Compound; Symmetry; System; Functional; Remark; Result; expt.
AgCdSbS4; I-4; -; PBEsol; -; cell volume per atom 25.6 A^3/atom; -
ZrPd5Ag2; I4/mmm; -; EAM (force field); -; "elastic stiffness c44 52.40 GPa; isotropic Poisson ratio (VRH) 0.391; polycrystalline P-wave velocity 4.040 km/s; transverse acoustic velocity vT in polycrystalline form 1.707 km/s; elastic Debye temperature θD 225.9 K"; -
InGaS3; R3m; -; HSE06+D3(BJ); -; computed min. direct gap 1.542 eV; InGaS3 (P61): band gap = 2.73 eV (imaging spectroscopic ellipsometry)
IrBiSe; P213; -; MS1; -; reciprocal of the direction-averaged inverse hole effective mass 0.344 m_e; -
Ir2Pt7; P-31m; -; PBEsol; -; "elastic stiffness c33 466.4 GPa; elastic stiffness c44 99.56 GPa; isotropic Poisson ratio (VRH) 0.355; polycrystalline P-wave velocity 4.497 km/s; transverse acoustic velocity vT in polycrystalline form 2.132 km/s; elastic Debye temperature θD 290.8 K"; -
MgNi2Te3; P6_322; (0001) biaxial strain, ε = +0.8%; r2SCAN; -; cell volume per atom 21.0 A^3/atom; -
C10H8Cl2CuI2N2; P-1; +1.5% uniaxial strain along [100], other dimensions held; r2SCAN; -; magnetization M 0.04 Bohr magnetons per atom; -
Mg2CdSn2S5; R3m; -; SevenNet-0 (machine-learned potential); -; heat of formation -0.80 eV atom⁻¹; -
MgV2O4; R3m; -; r2SCAN; not the ground state; magnetization M 0.57 Bohr magnetons per atom; -
YLu2Sc3Pd6; Immm; +1% [001] uniaxial strain, lateral dimensions fixed; HSE06; -; computed Eg 0.00 eV; -
Mn4Fe3Ni; P-4m2; -; optB88-vdW; -; magnetization M 0.24 Bohr magnetons per atom; -
InGa3AsP3; Amm2; -; MN15; -; computed Eg 2.99 eV; -
Ga2AlB2N5; R3m; pressurized to 6 GPa; LAK; -; reciprocal of the direction-averaged inverse hole effective mass 0.731 m_e; -
NaAlSnPbO6; R3; -; r2SCAN; -; heat of formation -1.98 eV atom⁻¹; -
PbGe9; I-4m2; (100) biaxial strain, ε = -0.5%; PBEsol; -; cell volume per atom 24.3 A^3/atom; -
rock-salt thorium mononitride; -; -; AM05; -; "density of states N(E) averaged over approximately EF ± 0.2 eV 0.488 states/eV per atom; mean carrier speed at the Fermi energy 7.092 10⁵ m/s"; -
Pb5ZnSTe5; P3m1; -; r2SCANh; -; computed min. direct gap 1.622 eV; -
tin(IV) sulfide (SnS2); -; atomically thin sheet, in-plane εxx = εyy = +1.2%; PBEsol; -; valence band maximum below the vacuum level 6.83 eV; -
WRu8; I4/mmm; -; HSE12; -; density of states N(E) averaged over approximately EF ± 0.2 eV 0.784 states/eV per atom; -
YLuAl2O6; P4/mmm; on the lattice of LaLuAl2O6; PBEsol; -; computed Eg 2.83 eV; -
V4WCr3N4; Amm2; -; r2SCAN; -; cell volume per atom 10.0 A^3/atom; -
Mg3Hg2Se2Te3; Imm2; -; PBEsol; -; bulk elastic modulus 42 GPa; -
C5H5BrNO4Re; P-1; -; rVV10; -; cell volume per atom 12.3 A^3/atom; volume = 12.58 Å³/atom (293 K, diffraction)
Ag2BiSbO4; C2; constrained to the K2BiSbO4 lattice; GW (G₀W₀@HSE06); -; computed Eg 2.50 eV; -